Simulation summary

compound & symmetry & case & functional & bandgap computed using the RPBE functional [eV] & measured \\
\hline
rock-salt ScS & Fm-3m & compare: structure & RPBE & 0.00 & band gap 0 eV (a metal, no gap) \\
Zr$_{4}$CuP & P4/mcc, tetragonal & compare: mixture & RPBE & 0.00 & - \\
NiAs-type ScTe & P63/mmc & compare: elements & RPBE & 0.00 & - \\
Mg$_{4}$Ni & I4/m, tetragonal & compare: mixture & RPBE & 0.00 & - \\